First-principles data

crystal	space group	system	theory	remark	result	observed
hexagonal H₄NF	P6₃mc	-	PBE+D3	-	computed smallest direct gap 9.382 eV	-
LiNbO3-type magnesium metasilicate	-	uniaxial [1-100] strain of -2.4%	r2SCAN	-	energy relative to the unstrained cell 6.607 meV/atom; uniaxial stress, positive in tension -10.65 GPa	-
monoclinic In₂AlPAs₂	Cm	uniaxial [010] strain of +0.8%	LDA	-	lattice constant a 13.59 Å; lattice constant b 4.152 Å; lattice constant c 5.786 Å; density 4.912 g/cm³; mean distance to the nearest neighbour 2.440 Å; shortest distance from Al to its first shell of neighbours 2.344 Å	-
Sn2Zn5S6Se	R3m	-	PBE	-	volume 24 Å³ per atom	-
CdHgI4	P-4m2	-2.25% biaxial strain in the (001) plane	MACE-MPA-0+D3(BJ) (machine-learned potential)	-	energy relative to the unstrained cell 2.386 meV/atom; mean in-plane stress, positive in tension -0.445 GPa	-
GeSiCSn	Cm	-	PBE	-	lattice constant a 13.52 Å; lattice constant b 3.803 Å; lattice constant c 6.515 Å; density 5.119 g/cm³; mean distance to the nearest neighbour 2.124 Å; β of the conventional cell 116.3 °	-
tetragonal CdSnO₂	P4mm	-	SevenNet-l3i5 (machine-learned potential)	doubtful: it includes the strain energy of another functional's geometry	formation energy -1.0 eV per atom	-
rhombohedral SZO (SrZrO₃)	R3m	-	GW (G0W0 from LDA)	-	computed band gap 5.4 eV	-
rhombohedral SnTiC₂	R-3m	external pressure of 6 GPa	PBEsol	-	change in volume -2.717 %	-
orthorhombic PdIrSi₂	Pmm2	-	PBEsol	-	density 10.78 g/cm³; mean distance to the nearest neighbour 2.448 Å; lattice constant a 2.980 Å; lattice constant b 3.624 Å; lattice constant c 15.18 Å; mean distance from the Ir site to its 10 nearest neighbours 2.684 Å	-
Mo2Co	Fm-3m	-	PBE	not the ground state; doubtful	largest spin moment on one atom 0.314 μB	-
monoclinic Pb₃Zr₂HfO₉	Pm	-	WC	-	formation energy -2.6 eV per atom	-
trigonal Ga₂AsBi	P3m1	uniaxial [1-100] strain of +1%	PBE	-	mean transverse strain -0.292 %	-
tetragonal ordered PbZr₀.₅Hf₀.₅O₃	P4/mmm	-	PBE	doubtful	hole mass (harmonic mean over directions) 1.661 m_e	-
hexagonal Pd₆GeSi₂	P-6	uniaxial [0001] strain of +1%	r2SCAN	-	lattice constant a 6.530 Å; lattice constant c 3.535 Å; density 9.761 g/cm³; mean distance to the nearest neighbour 2.482 Å; shortest distance from Pd to its first shell of neighbours 2.431 Å; longest distance from Pd to its first shell of neighbours 2.938 Å	-
monoclinic Hf₂Ti₃VN₆	Cm	uniaxial [001] strain of +0.5%	PBE	-	density of states within about 0.4 eV of the Fermi level 0.402 states/eV per atom	-
monoclinic ZrWTe₄	Pc	-	r2SCAN	-	volume 28 Å³ per atom	-
trigonal ordered Mg₀.₃₇₅Zn₀.₆₂₅O	P3m1	biaxial ε∥ = +1%, (11-20) plane	rigid-ion Morse (force field)	-	volume 12 Å³ per atom	-
hexagonal MoFeSn	P6₃/mmc	biaxial ε∥ = -2%, (0001) plane	SCAN	-	computed band gap 0.0 eV	-
CsKH6HfO6	R3	-	HSE06@PBE	-	computed band gap 6.6 eV	-
rhombohedral B₄AlNAs₄	R3m	-	r2SCAN	-	computed band gap 1.1 eV	-
trigonal InGaAlN₃	P3m1	-	PBE	doubtful: it includes the strain energy of another functional's geometry	formation energy -0.4 eV per atom	-
CrWB2	Amm2	-	PBE	-	density of states within about 0.2 eV of the Fermi level 0.548 states/eV per atom; mean Fermi velocity 4.314 10⁵ m/s	-
Co2Pd	P-3m1	-	PBE	-	lattice constant a 2.629 Å; lattice constant c 6.301 Å; density 9.875 g/cm³; mean distance to the nearest neighbour 2.495 Å	-
trigonal Sn₂Ge₅Si₅	P3m1	-	MACE-MPA-0 (machine-learned potential)	-	lowest optical phonon at the zone centre (negative if imaginary) 37.33 cm⁻¹	-
orthorhombic RuGa₂	Fddd	-	r2SCAN	-	density 9.512 g/cm³; mean distance to the nearest neighbour 2.557 Å; lattice constant a 4.727 Å; lattice constant b 8.187 Å; lattice constant c 8.680 Å; mean distance from the Ga site to its 10 nearest neighbours 2.664 Å	a = 8.19, c = 8.712 Å (orthorhombic TiSi2 type, ceramic, powder XRD, on the paper's own axes)
trigonal ordered Ge₀.₈₇₅Si₀.₁₂₅C	P3m1	biaxial ε∥ = -1.6%, (0001) plane	LDA	-	density of states within about 0.4 eV of the Fermi level 0.167 states/eV per atom	-
WMoN2	Pmm2	+1.5% uniaxial strain along [100], other dimensions held	r2SCAN	-	density of states within about 0.2 eV of the Fermi level 0.521 states/eV per atom; mean Fermi velocity 5.465 10⁵ m/s; energy relative to the unstrained cell 4.363 meV/atom; uniaxial stress, positive in tension 9.305 GPa	-
K2Mn2Sb2O7	P-3m1	-	r2SCAN	-	net magnetic moment 0.6 μB per atom	-
trigonal ordered Cd₀.₂₅Hg₀.₂₅Zn₀.₅S	P3m1	biaxial ε∥ = +1%, (0001) plane	HSE06@PBE	-	computed band gap 1.6 eV	-
ScBN2	P3m1	-	PBE	doubtful: the cell is unstable against strain in DFT	elastic constant C11 -17650 GPa; elastic constant C12 17940 GPa; elastic constant C13 140.1 GPa; elastic constant C33 392.4 GPa; elastic constant C44 -1731 GPa	-
orthorhombic CoCu₂Ni	Cmmm	-	EAM (force field)	-	shear modulus (Hill average) 68.14 GPa; Young's modulus (Hill average) 176.9 GPa; Poisson's ratio (Hill average) 0.298; longitudinal speed of sound in a polycrystal 5.154 km/s; transverse speed of sound in a polycrystal 2.763 km/s; elastic Debye temperature 408.4 K	-